DFT results

compound; symmetry; system; experimental value; method; remark; highest optical phonon frequency at Γ [cm^-1]
zinc-blende indium nitride; -; -; InN (F-43m): highest zone-centre phonon 457 cm⁻¹ (film, Raman scattering); AM05; without LO-TO splitting; 441
Pt2AgZn; Pmmm; -1% biaxial strain in the (100) plane; -; PET-MAD-S 1.6 (machine-learned potential); without LO-TO splitting; 192
WMoSi4; P2; -; -; GGA-PBEsol; without LO-TO splitting; 451
ordered Sn0.5Si0.5O2; Cmmm, orthorhombic; cell parameters taken from SnGeO4; -; r²SCAN; without LO-TO splitting; 762
marcasite-type ruthenium diantimonide; -; -1.5% equibiaxial strain in (100); -; GGA-PBE; without LO-TO splitting; 241
NiMnC2O6; R-3, rhombohedral; -; -; PET-OMat-S (machine-learned potential); without LO-TO splitting; 1391
WCo2; P-3m1; -; -; DFT-LDA; without LO-TO splitting; 248
α-gallium nitride; -; -; highest zone-centre phonon 692 cm⁻¹ (300 K, inelastic x-ray scattering); GGA-PBEsol; without LO-TO splitting; 678
CoMo3; Cmmm, orthorhombic; -; -; EAM (force field); "doubtful: it relaxed to a cell whose proportions differ from the given one's by over 8%; without LO-TO splitting"; 281
TiSiO4 (titanium orthosilicate); Cmmm, orthorhombic; +4.5% [001] uniaxial strain; -; GGA-PBEsol; without LO-TO splitting; 839
SnGe5Se6; Pm, monoclinic; -; -; PET-MAD-S 1.6 (machine-learned potential); without LO-TO splitting; 198
C; R-3m; +0.5% uniaxial strain along [11-20]; unstrained C (diamond, Fd-3m): highest zone-centre phonon 1331 cm⁻¹ (Raman); rVV10; without LO-TO splitting; 1555
K4ZnBiAs; R3m; -0.5% biaxial strain in the (10-10) plane; -; GGA-PBE; without LO-TO splitting; 288
IrRuGe2; Pmc21; -; -; PET-OMAD-S (machine-learned potential); without LO-TO splitting; 280
B2 RuTa; -; -; -; GGA-PBE; without LO-TO splitting; 136
In3ScAl2N6; P31m; -; -; PET-MAD-S 1.6 (machine-learned potential); without LO-TO splitting; 695
alpha-sodium aluminate; -; -0.5% [1-100] uniaxial strain; -; GGA-PBE; without LO-TO splitting; 654
β-GaAlO3; C2/m; +2.4% biaxial strain in the (010) plane; -; MACE-MPA-0+D3(BJ) (machine-learned potential); without LO-TO splitting; 733
RuV2TaCN3; P3m1, trigonal; -; -; PET-OMAD-S (machine-learned potential); without LO-TO splitting; 703
SnSe; -; sheet, on the lattice of GeSe; -; PW91; without LO-TO splitting; 189
Fe9Ni; P-6m2, hexagonal; -; -; EAM (force field); without LO-TO splitting; 263
ordered W0.5Mo0.5N; Pmm2, orthorhombic; -0.75% [010] uniaxial strain; -; r²SCAN; without LO-TO splitting; 584
MoW2S6; P3m1, trigonal; -1.5% equibiaxial strain in (0001); -; GFN1-xTB (tight binding); "doubtful: it relaxed to a cell whose proportions differ from the given one's by over 8%; without LO-TO splitting"; 457
ordered Cd0.5Hg0.5Se; P-4m2, tetragonal; -1% equibiaxial strain in (001); -; SevenNet-l3i5+D3(BJ) (machine-learned potential); without LO-TO splitting; 182